TlPb2Cl5 (P21/c): calculated and measured properties

Volume. Calculations give 27.12 Å³/atom with r2SCAN+rVV10. Measurements give 27.68 Å³/atom (diffraction).